Computed values

compound, symmetry, system, theory, remark, volume [Å³ per atom], experiment
ferroelectric LiNbO3, R3c, -, r2SCAN+rVV10, -, 10.5, volume = 10.62 Å³/atom (diffraction)
Ta2 W1, "P4/nmm, #129", -, PET-OMat-S (machine-learned potential), -, 17.5, -
Ge1 Si2 Sn1, "R3m, #160", under biaxial strain of +0.8% in the (0001) plane, GGA-PBEsol, -, 24.2, -
AgIn2SbTe2, I-4m2, -, rVV10, -, 35.9, -
Ag1 Cu1 S2 Tl2, "P-4m2, #115", -, r2SCAN+rVV10, -, 21.9, -
Be2 Se3 Te1 Zn2, "R3m, #160", -, r²SCAN, -, 21.4, -
Mg1 Pb2 S3, "P-3m1, #164", -, HSE06, -, 23.5, -
Si3 Sn1, "P-3m1, #164", +4.5% [0001] uniaxial strain, MS0, -, 24.2, -
InBi, F-43m, -, GGA-PBEsol, -, 38.0, InBi (P4/nmm): volume = 29.88 Å³/atom (diffraction)
Mg1 O8 P4, "P-1, #2", -, r2SCAN+D3(BJ)-ATM, -, 12.9, -
Ni5 Tl1, "Cmmm, #65", -, PET-OMat-S (machine-learned potential), -, 12.6, -
VSe, P63/mmc, +2% uniaxial strain along [0001], BLYP, not the ground state, 20.5, unstrained VSe (P63/mmc): volume = 16.59 Å³/atom (diffraction)
Al1 Ir1 Li1 Zr1, "F-43m, #216", -, r²SCAN, -, 15.6, -
Al1 C1 Cl4 Cu1 O1, "P-1, #2", -, HSE06+D3(BJ), -, 23.0, "volume = 24.41 Å³/atom (298 K, diffraction)"
Al1 Cu1 La1 Si2, "I-4m2, #119", -, r2SCAN+SOC, -, 18.1, -
double perovskite Ba2ZnWO6, -, under biaxial strain of +1.2% in the (110) plane, PET-OMAD-S (machine-learned potential), -, 13.5, unstrained Ba2ZnWO6 (Fm-3m): volume = 13.37 Å³/atom (diffraction)
As1 Nb1 Os1, "F-43m, #216", -, HSE12, -, 17.5, -
GaAl3PAs3, Cm, -, GGA-PBEsol, -, 22.2, -
Hg4 Se3 Te1, "Amm2, #38", -, BEEF-vdW, -, 33.5, -
Al2 Bi1 P1, "I-42d, #122", -, r²SCAN, -, 25.5, -
Al1 Ca1 Sr1, "P4/nmm, #129", -, HSEsol, -, 35.3, -
Rh3AgGa2, P4/mmm, -, r²SCAN, -, 14.2, -
Ir2ZnGa, P4/mmm, -, optB86b-vdW, -, 13.8, -
Al1 Ga1 In2 Te4, "P1, #1", -, GGA-PBEsol, -, 29.7, -
In1 Ti5, "P2/m, #10", -, r²SCAN, -, 17.8, -
Al4 Ge1 La2 Si1 Zn2, "Amm2, #38", -, r²SCAN, -, 19.6, -
Ga1 Nb8, "Fmmm, #69", -, SevenNet-l3i5 (machine-learned potential), -, 18.1, -
Al, "P-62m, #189", -, LAK, -, 16.2, Al (Fm-3m): volume = 16.41 Å³/atom (diffraction)
C1 Si1 Ta2, "Pmn2_1, #31", -, HSEsol+SOC, -, 13.7, -
Zr2Ti2PbSb, I4mm, -, GGA-PBEsol, -, 20.5, -
As1 In4 N1 Sb2, "Cm, #8", -, r²SCAN, -, 27.6, -
Al1 Ti1 Zr2, "P4/mmm, #123", -, OFR2, -, 19.5, -